Calculated properties

When fluorite-type PtSn2 (Fm-3m) is calculated with WC, the DOS within ~0.2 eV of EF is 0.349 states/eV per atom and the average vF is 8.786 10⁵ m/s. When CHfNZr (P3m1, trigonal) is calculated with r2SCAN meta-GGA (remark: without LO-TO splitting), the highest Γ-point phonon frequency is 697 1/cm. When Mo2NbTi (P2/m, monoclinic) is calculated with DFT (PBEsol) (remark: without LO-TO splitting), the highest Γ-point phonon frequency is 276 1/cm. When Al (I4_1/amd, tetragonal) is calculated with r2SCAN meta-GGA, the bulk resistivity × MFP, basal plane is 5.114 10⁻¹⁶ Ω m² and the ρ0λ along c is 4.551 10⁻¹⁶ Ω m². When rock-salt PbSe (Fm-3m) is calculated with DFT (PBEsol), the cell length a is 6.106 Å, the D_calc is 8.348 g/cm^3, the mean nearest-neighbor separation is 3.053 Å and the mean nearest-neighbour (NN) distance of lead for a coordination number of 6 is 3.053 Å. As measured, PbSe (Fm-3m) has a = 6.15 Å (300 K) and a density of 8.269 g/cm³ (clausthalite, X-ray). We ran DFT (PBEsol) on niccolite (AsNi) (biaxially strained by +1% in the (0001) plane) and found that its cell length a is 3.636 Å, its cell parameter along the c axis is 4.895 Å, its D_calc is 7.917 g/cm^3, its mean nearest-neighbor separation is 2.430 Å, its distance from nickel to the closest atom in its first coordination shell is 2.430 Å and its longest Ni–neighbour distance in the first coordination sphere is 2.447 Å. When unstrained AsNi (AsNi type, P63/mmc) is measured, a = 3.61, c = 5.03 Å and the density is 7.77 g/cm³ (X-ray density). When CoNiSi2 (P4/mmm, tetragonal) (in the RuCoSi2 lattice) is calculated with r2SCAN meta-GGA, the DOS within ~0.2 eV of EF is 0.555 states/eV per atom, the average vF is 3.978 10⁵ m/s, the direction-averaged Drude plasma frequency is 5.343 eV, the basal-plane Drude plasma energy ħω_p is 5.584 eV, the Drude plasma energy ħω_p along the c axis is 4.826 eV and the orientation-averaged ρλ product is 8.875 10⁻¹⁶ Ω m². When Pd2AgSn (P-6m2) is calculated with vdW-DF-cx, the atomic volume is 19.1 A^3/atom. When α-AlH3 (biaxially strained by -0.75% in the (0001) plane) is calculated with PBEsol on HSE06 bands with spin–orbit coupling, the direction-averaged μe at 300 K is 641.6 cm² V⁻¹ s⁻¹, the mean μe in the strained plane at 300 K is 442.2 cm² V⁻¹ s⁻¹ and the out-of-plane electron mobility at 300 K under in-plane strain is 1040 cm² V⁻¹ s⁻¹. We ran DFT (PBEsol) on alpha-CaF2 and found that its atomic volume is 13.3 A^3/atom. When it is measured, the volume is 13.50 Å³/atom (100 K, diffraction). We ran r2SCAN meta-GGA on LiPt7 (Fm-3m) and found that its dimensionless electron–phonon coupling λel-ph is 0.491 and its 300 K electron mean free path is 5.983 nm. We ran DFT (PBEsol) on rock-salt LuS (Fm-3m) and found that its heat of formation is -1.97 eV/atom. When it is measured, the formation enthalpy is -416.6 kJ/mol (powder, 298 K, Knudsen effusion mass spectrometry with Gibbs-Duhem integration). We ran DFT-LDA on KNbO2 (P6_3/mmc, hexagonal) and found that its heat of formation is -2.53 eV/atom. When zinc-blende CTi (F-43m, cubic) is calculated with r2SCAN meta-GGA, the conduction-band effective mass is 0.58 m_e. We ran r2SCAN meta-GGA on BaF6Ti (R-3m, rhombohedral) (in the BaGeF6 lattice) and found that its incompressibility is 74 GPa. When CuAu-ordered Ga2PAs (P-4m2) (+2.25% biaxial strain in the (001) plane, other dimensions held) is calculated with DFT (PBEsol), the E_strain is 10.18 meV/atom and the mean biaxial stress (tension positive) is 3.567 GPa.